DFT results

Within DFT-PBEsol, InGaScAlO6 (space group R3) is found to have an E_f of -2.54 eV per atom.
Within HSE06@PBE, the (10-10) MgZn5O6 surface (space group P31m) (14.6 Å film) is found to have an E_vac − E_VBM of 7.73 eV.
Within DFT-PBE, the (11-20) wurtzite InN surface (5.3 Å film) (remark: doubtful: it includes the strain energy of another functional's geometry) is found to have a surface energy γ of 1.33 J/m².
Within HSE06@PBE, the (110) ordered Sn0.5Si0.5O2 surface (space group I4_1/amd) (7.0 Å film) is found to have a computed smallest direct gap of 3.329 eV.
A (010) film of Ta2AsP (about 8 Å thick ({100} on the underlying tetragonal axes), with Ge for the outermost As) was studied in DFT (LDA), where its mean NN distance equals 2.503 angstrom, its height difference Δz between the highest and lowest atoms equals 7.224 angstrom and its minimum distance d_min from a substitution site to any atom in the rest of the slab equals 2.641 angstrom.
Within PBE+D3, a neutral Ga-on-In antisite in InGaS2 (space group R3m) (28-atom cell, from the pure elements) (remark: doubtful: it includes the strain energy of another functional's geometry) is found to have a formation energy E_f of -0.45 eV.
MoSSe (space group Cm) was studied in r²SCAN+D3(BJ), where its a-axis length equals 12.87 angstrom, its b-axis lattice constant equals 3.237 angstrom, its unit-cell parameter c equals 5.604 angstrom, its ρ equals 5.965 g/cm^3, its mean NN distance equals 2.439 angstrom and its conventional-cell β equals 99.07 deg.
Within r²SCAN+rVV10, H_{i}^{×} in AlB2-type TaB2 (space group P6/mmm) (24-atom cell, Ta-rich) (remark: doubtful: it includes the strain energy of another functional's geometry) is found to have a formation energy E_f of 2.69 eV.
Ga5P2As2Sb (space group Cm) was studied in PBE0@PBE, where its computed smallest direct gap equals 1.938 eV.
Within rev-vdW-DF2, a sheet of PbSnO2 (space group Imma) (2 layers) is found to have a mean NN distance of 2.255 angstrom, a height difference Δz between the highest and lowest atoms of 7.597 angstrom and an average spacing between adjacent layers of 5.073 angstrom.
Experiment gives Sb2Se3 (orthorhombic, Pbnm setting, Pnma) an ionisation energy of 5.13 eV ((100) face, XPS valence band edge and secondary electron cut-off). Within PBE+D3, a freestanding sheet of Sb2Se3 (space group Pnma) (3 layers) is found to have an E_vac − E_VBM of 4.97 eV.
Within PBE+D3(BJ), a freestanding sheet of HfSSe (space group C2/m) (3 layers) is found to have an E_vac − E_VBM of 5.66 eV.